First-principles data

## CsCl-type CsBr [No. 221]
RPBE results
orientation-averaged shear modulus G: 3.53 GPa
isotropic modulus of elasticity E: 9.28 GPa
Poisson's ratio (polycrystalline average): 0.316
c11: 21.8 GPa
c12: 1.7 GPa
c13: 1.7 GPa
experiment: shear modulus = 8.9 GPa (CsCl type, single crystal, 286 K, Hill average of single-crystal constants, ultrasonic pulse), Young's modulus = 22 GPa, Poisson's ratio = 0.262 (CsCl type, single crystal, 298 K, Hill average of single-crystal constants, ultrasonic pulse), C11 = 31 GPa (single crystal, 293 K, ultrasonic), C12 = 7.8 GPa (300 K)

## UB4 [No. 127]
LDA results
lattice constant a: 6.931 Å
lattice parameter c: 3.894 Å
experiment: a = 7.07, c = 3.97 Å (tetragonal)

## L21 Ni2ZrSn
r²SCAN results
crystal cohesive energy: 5.06 eV/atom

## skutterudite EuOs4Sb12
r2SCAN+D4 results
longitudinal sound velocity: 4.37 km s⁻¹
shear sound velocity: 2.41 km s⁻¹
Debye temp.: 275 K
experiment: Debye temperature = 304 K (filled skutterudite, single crystal, calorimetric, with separate Einstein mode)

## skutterudite RhAs3
r2SCAN+rVV10 results
orientation-averaged shear modulus G: 85.0 GPa
isotropic modulus of elasticity E: 210 GPa
Poisson's ratio (polycrystalline average): 0.236
c11: 256 GPa
c12: 71.3 GPa
c13: 71.3 GPa

## MnP-type PtGe [Pnma]
RPBE results
formation energy: -0.45 eV/atom
experiment: formation enthalpy = -91 kJ/mol (by direct synthesis calorimetry)

## Bi12SiO20 [I23]
rev-vdW-DF2 results
K0: 61 GPa
experiment: bulk modulus = 63 GPa (powder, synchrotron X-ray diffraction under pressure)

## rhombohedral perovskite PrAlO3
RPBE results
remark: of the electrons alone, at long wavelengths
n: 2.14
n_max − n_min: 0.0283

## cubic ZrW2O8 [No. 198]
HSE results
orientation-averaged shear modulus G: 34.4 GPa
isotropic modulus of elasticity E: 92.6 GPa
Poisson's ratio (polycrystalline average): 0.346
c11: 157 GPa
c12: 71.9 GPa
c13: 71.9 GPa
experiment: C11 = 128.4 GPa (alpha, cubic, 300 K, resonant ultrasound), C12 = 75.5 GPa (0 K, resonant ultrasound)

## rock-salt CsF [Fm-3m]
r2SCAN+D4 results
static εr: 8.2
experiment: static permittivity = 8.08 (290 K)

## K2PdSe10 [Pbam]
GGA-PBEsol results
computed Eg: 0.56 eV

## VCl3 [No. 148]
r2SCAN0 results
computed minimum direct energy gap: 3.82 eV
experiment: VCl3 (R-3): band gap = 2.08 eV (film, 1 layer, 4.3 K, scanning tunnelling spectroscopy)

## body-centered cubic V
HSEsol results
lattice constant a: 2.954 Å
experiment: a = 3.04 Å (bcc)

## KIn(TeO3)2 [Pnma]
BLYP results
formation energy: -1.33 eV/atom

## LuNi2B2C [No. 139]
B3LYP results
K0: 183 GPa

## MgS [No. 216], structure from r2SCAN relaxation
B3LYP results
computed Eg: 4.99 eV

## Sr2CuO2Cl2 [No. 139], at the r2SCAN+U geometry
HSE results
remark: on the structure from r²SCAN+U, of the electrons alone, at long wavelengths
n: 1.93
n_max − n_min: 0.142

## orthorhombic Sb2Se3, geometry optimized at the r²SCAN+rVV10 level
QSGW with the vertex results
computed minimum direct energy gap: 1.55 eV
experiment: smallest direct gap = 1.17 eV (orthorhombic, 298 K)

## olivine-type LiNiPO4
r2SCAN+D3 results
volume per atom: 9.6 Å³/atom
experiment: volume = 9.81 Å³/atom (diffraction)

## rutile ZnF2 [P42/mnm]
r2SCANh results
remark: the highest of several in any direction
LO(Γ) frequency: 513 1/cm

## CeNiC2 [No. 38]
vdW-DF-cx results
lattice constant a: 3.773 Å
unit cell dimension b: 4.510 Å
lattice parameter c: 5.956 Å
experiment: a = 3.875, b = 4.548, c = 6.16 Å (orthorhombic CeNiC2-type, 300 K, Amm2 setting, powder XRD, on the paper's own axes)

## NaCl-type CeN
MS2 results
lattice constant a: 5.041 Å
experiment: a = 5.044 Å (B1)

## reedmergnerite (NaSi3BO8)
vdW-DF-cx results
K0: 70 GPa
experiment: bulk modulus = 69.8 GPa (triclinic feldspar, B ordered in T1o, single crystal, 300 K, high-pressure single-crystal X-ray diffraction)

## Sr2CuO2Br2 [No. 139]
PBE0 results
remark: in its own antiferromagnetic order
net magnetic moment μ: 0.00 μ_B/atom

## C15 GdFe2 [Fd-3m]
PBE0 results
net magnetic moment μ: 1.06 μ_B/atom
experiment: saturation moment per atom = 1.18 μB (C15 Laves phase)

## tetragonal CsAuCl3 perovskite [I4/mmm]
r2SCANh results
volume per atom: 30.8 Å³/atom
experiment: volume = 30.49 Å³/atom (diffraction)

## Bi2CdS4 [No. 12]
HSE results
lattice constant a: 13.199 Å
unit cell dimension b: 3.986 Å
lattice parameter c: 15.039 Å
crystallographic angle β: 115.40 °
experiment: a = 13.12, b = 3.986, c = 14.623 Å (single crystal, 296.2 K, single-crystal X-ray diffraction, on the paper's own axes)

## NiCO3 [No. 167]
GGA-PBEsol results
computed Eg: 1.47 eV

## Li2In2SiS6 [Cc], on the r2SCAN structure
G0W0 from r2SCAN results
computed minimum direct energy gap: 3.92 eV
experiment: band gap = 3.61 eV

## USi3 [No. 221]
r2SCAN+D4 results
volume per atom: 16.1 Å³/atom
experiment: volume = 16.36 Å³/atom (diffraction)

## CsDyCdSe3 [No. 63]
PBE0 results
remark: 4f levels left out
computed minimum direct energy gap: 3.73 eV
experiment: band gap = 2.51 eV (single crystal, (001) face)

## Fe2B2O5 [No. 2]
HSEsol results
μ_spin(Fe): 3.41 μB